First-principles data

formula, symmetry, case, functional, result, experiment
Al8C2S5O3, P1, -, DFT (PBEsol), volume 16 Å³ per atom, -
CaCo2B2N, I4/mmm, -, HSEsol, density of states within about 0.4 eV of the Fermi level 0.235 states/eV per atom; spin polarisation near the Fermi level -17.16 %; largest spin moment on one atom 1.091 μB, -
Cr3Si-type Ti3Pt, -, "Mg(Pt), 1-in-8 replacement", r2SCAN+D3(BJ), density of states within about 0.4 eV of the Fermi level 1.131 states/eV per atom, -
Li2CdCoN2, Cm, -, AM05, calculated band gap 0.0 eV, -
Hf1 N5 Ti5, C2/m, "W(Hf), 1-in-4 replacement", HSE06 hybrid DFT, density of states within about 0.4 eV of the Fermi level 0.359 states/eV per atom, -
Al3 Co1 Ir1 Rh1, Pmm2, "neutral V(Ir) (next to 8 Al, 2 Co and 4 Ir), 48-atom simulation cell, with respect to the elemental phases", PET-OMat-S (machine-learned potential), formation energy 1.7 eV, -
Sn2Ge2S3Se5, Pm, "sheet, 3 layers", HSE06+D3, calculated band gap 1.0 eV, -
La1 Mg1 Zn1 (10-10) surface, P-62m, thickness t = 12.7 Å, r2SCAN meta-GGA, surface energy 1.1 J/m², -
Pt1 Y3 (100) surface, Pnma, thickness t = 7.0 Å, SOGGA, calculated band gap 0.0 eV, -
C5 Ta2 Zr4, C2/m, -, BEEF-vdW, density of states within about 0.4 eV of the Fermi level 0.297 states/eV per atom, -
ordered Si0.5Ge0.25Sn0.25, Pmm2, "Sb(Sn) (next to 2 Ge and 2 Sn), 1-in-8 replacement", r2SCAN meta-GGA, lattice constant a 4.053 Å; lattice constant b 4.092 Å; lattice constant c 11.60 Å; mean distance from the doped site to its 4 nearest neighbours 2.725 Å; change in volume per atom 0.083 %, -
Al3 Se4, C2/m, -, rev-vdW-DF2, density of states within about 0.4 eV of the Fermi level 0.190 states/eV per atom, -
Ca4 Ir1 O6, R-3c, -, optB88-vdW, largest spin moment on one atom 0.542 μB, "ordered moment = 0.42 μB (for Ir, 4 K, neutron powder diffraction)"
Mn3 Ni1 (10-10) surface, P6_3/mmc, thickness t = 12.8 Å, DFT (PBEsol), density of states within about 0.2 eV of the Fermi level 0.821 states/eV per atom, -
ordered LaGa0.5Al3.5, P4mm, -, r2SCAN meta-GGA, density of states within about 0.4 eV of the Fermi level 0.443 states/eV per atom, -
Al2BAs3, I-4m2, "(100) surface, 9.4 Å film", DFT (PBEsol), work function 4.8 eV, -